First-principles data

With PW91, we obtain for a (110)-oriented surface of rutile (TiO2) (16.2 Å film) an electron affinity of 5.6 eV. In experiments on TiO2 (rutile, P42/mnm), the electron affinity is 4 eV (single crystal, vacuum-reduced n-type, derived using Au work function 4.9 eV, Au Schottky barrier height). Calculations on α-cristobalite SiO2(100) (5.0 Å film) with DFT (PBEsol) yield an electron affinity of 2.9 eV. Measurements on SiO2 (amorphous) find an electron affinity of 0.9 eV (300 K, approximate). Calculations on a sheet of SnPtS2Se2 (space group Pm) (3 layers) with HSE06@PBE (remark: doubtful) yield an electron affinity of 4.3 eV. Calculations on monoclinic TiSiO4(001) (space group P21) (4.8 Å film) with DFT (PBE) yield an electron affinity of 5.3 eV. With HSE06@PBE, we obtain for the (100) surface of GeSiO4 (space group Pmn21) (4.2 Å film) an electron affinity of 6.7 eV. With HSE06@PBE, we obtain for trigonal LaY2LuO6(11-20) (space group P3m1) (5.5 Å film) an electron affinity of 1.2 eV. With HSE06@PBE, we obtain for NaCl-type LiBr(001) (13.5 Å film) an electron affinity of 1.3 eV. Calculations on the (11-20) surface of In2NP (space group P3m1) (9.7 Å film) with DFT (PBE) yield an electron affinity of 4.7 eV. Calculations on the (10-10) surface of wurtzite CdS (space group P63mc) (14.3 Å film) with DFT (PBEsol) yield an electron affinity of 4.6 eV. In the lab, CdS (P63mc) shows an electron affinity of 4.8 eV (single crystal, photoemission). Calculations on a two-dimensional crystal of WS2 with DFT (r2SCAN) yield an electron affinity of 4.0 eV. Calculations on Si(111) (18.9 Å film, hydrogen-capped) with RPBE yield an electron affinity of 3.8 eV. With DFT (PBE), we obtain for trigonal MgCdZnO3(11-20) (space group P3m1) (6.7 Å film) an electron affinity of 4.2 eV. Calculations on wurtzite ZnSe(11-20) (space group P63mc) (6.0 Å film) with DFT (LDA) yield an electron affinity of 3.5 eV. Measurements on ZnSe (F-43m) find an electron affinity of 4.09 eV (approximate value). Calculations on a two-dimensional crystal of monoclinic SnGeS2Se2 (space group Pm) (1 layer) with vdW-DF-cx (remark: doubtful) yield an electron affinity of 5.5 eV. Calculations on monoclinic TaVO5(010) (space group P21/m) (3.7 Å film) with DFT (PBEsol) yield an electron affinity of 5.0 eV. Calculations on the (110) surface of TiNiSi (space group F-43m) (7.8 Å film) with DFT (PBE) yield an electron affinity of 3.9 eV. With r2SCAN+D4, we obtain for orthorhombic MgCdHg3S5(100) (space group Imm2) (8.3 Å film) an electron affinity of 4.6 eV. Calculations on the (11-20) surface of GaAlNAs (space group P3m1) (3.5 Å film) with DFT (PBE) yield an electron affinity of 3.2 eV. With DFT (r2SCAN), we obtain for 3C-SiC(110) (space group F-43m) (15.4 Å film, hydrogen-capped) an electron affinity of 3.2 eV. With DFT (PBEsol), we obtain for monoclinic HfPt2Se5Te(010) (space group Cm) (7.5 Å film) an electron affinity of 5.2 eV. Calculations on a two-dimensional crystal of rhombohedral GaS (space group R-3m) (3 layers) with PBE+D3 yield an electron affinity of 4.0 eV. Calculations on orthorhombic Cd2ZnTe3(110) (space group Cmc21) (13.2 Å film) with RPBE yield an electron affinity of 3.5 eV. Calculations on a two-dimensional crystal of rhombohedral BiSbTe3 (space group R3m) (2 layers) with r2SCAN+D3(BJ) (remark: doubtful) yield an electron affinity of 4.4 eV. With DFT (PBEsol), we obtain for a two-dimensional crystal of InNbP2Br2 (remark: doubtful) an electron affinity of 5.6 eV. With DFT (r2SCAN), we obtain for tetragonal RbInTe2(101) (space group I4/mcm) (5.6 Å film) an electron affinity of 2.4 eV. With DFT (PBE), we obtain for rhombohedral MgZnO2(11-20) (space group R-3m) (9.0 Å film) an electron affinity of 3.6 eV. Calculations on monoclinic InGaPAs(010) (space group Cm) (4.1 Å film) with DFT (PBEsol) yield an electron affinity of 3.7 eV. Calculations on h-MgO(10-10) (9.1 Å film) with hybrid DFT (HSE06) yield an electron affinity of 1.9 eV. Measurements on MgO (rocksalt, Fm-3m) find an electron affinity of 0.85 eV (300 K). With DFT (PBEsol), we obtain for rhombohedral InAl4P2As3(11-20) (space group R3m) (6.0 Å film) an electron affinity of 5.1 eV. With HSE06@PBE, we obtain for monoclinic GeSi2N4(010) (space group P21/m) (4.5 Å film) an electron affinity of 4.9 eV. Calculations on a two-dimensional crystal of tetragonal BaSnF4 (2 layers) with HSE06@PBE yield an electron affinity of 1.9 eV. With DFT (LDA), we obtain for the (110) surface of zinc-blende AlP (space group F-43m) (9.7 Å film) an electron affinity of 4.9 eV.